Simulation summary

- sodium manganese fluoride (NaMnF3) (Pm-3m, no. 221): DFT-PBE (remark: not the ground state) heat of formation -2.4 eV per atom
- WTiMoS6, sheet: DFT-PBE calculated smallest valence-to-conduction band gap at the same k-point 0.322 eV
- lutetium aluminum niobium oxide (Lu4AlNbO10) (Cc, no. 9): WC (remark: doubtful: it includes the strain energy of another functional's geometry) heat of formation -3.3 eV per atom
- intermetallic NbSn2 (Fddd, no. 70), under uniaxial strain of -1.2% in the [001] direction: DFT-PBEsol lattice constant a 5.644 Å, lattice constant b 9.843 Å, c-axis lattice parameter 18.83 Å, D_calc 8.391 g/cm^3, average nearest-neighbor distance 2.867 Å, min. Nb–1NN distance 2.831 Å; vs experiment: NbSn2 (Fddd): a = 5.626, b = 9.874, c = 19.116 Å (diffraction, on the paper's own axes); unstrained NbSn2 (Fddd): density = 8.08 g/cm³